Simulation summary

Task: estimate the r2SCAN result for Lu2ReAl3 (10-10) in P63/mmc.
Answer: surface energy 1.5 J/m²

Q: What does r2SCAN+rVV10 give for Sr(NO3)2 in P21/c?
A: The calculated band gap is 4.0 eV.

Task: estimate the r2SCAN result for SrCa2CdS4 in Cmmm.
Answer: magnetic moment 0.0 μB per atom

Task: estimate the r2SCAN result for Zn3Ga6Ge2SiAs3P9 in Cm.
Answer: shear modulus 55 GPa and Young's modulus 134 GPa

Q: What does HSE06 give for InGa2F9 in P321?
A: The calculated least direct gap is 7.00 eV.

Task: estimate the r2SCAN result for CuAs2O6 in C2/m.
Answer: volume 10 Å³ per atom

Measurements on ZrSe2 (P-3m1) find a smallest direct gap of 1.61 eV.
Q: What does optB86b-vdW give for ZrSe2 in P-3c1?
A: The calculated least direct gap is 0.51 eV.

Task: estimate the HSE06 result for Zn5OS4 in Cmc21.
Answer: calculated least direct gap 2.70 eV